Simulation summary

When PtTe in R-3m is calculated with optB88-vdW (remark: without LO-TO splitting), the top zone-centre optical mode is 165 cm-1. In experiments on PtTe (R-3m), the highest zone-centre phonon is 185.1 cm⁻¹ (film, Raman).
We ran DFT-r2SCAN on Ge6 Si1 Sn3 in R3m (remark: without LO-TO splitting) and found that its top zone-centre optical mode is 380 cm-1.
When Lu1 N3 Y2 in Imm2 is calculated with DFT-HSE06, the computed bandgap is 3.02 eV.
When Si4 Ta3 Ti3 in Amm2 is calculated with SCAN, the DOS near EF (about ±0.2 eV) is 0.311 states/eV per atom.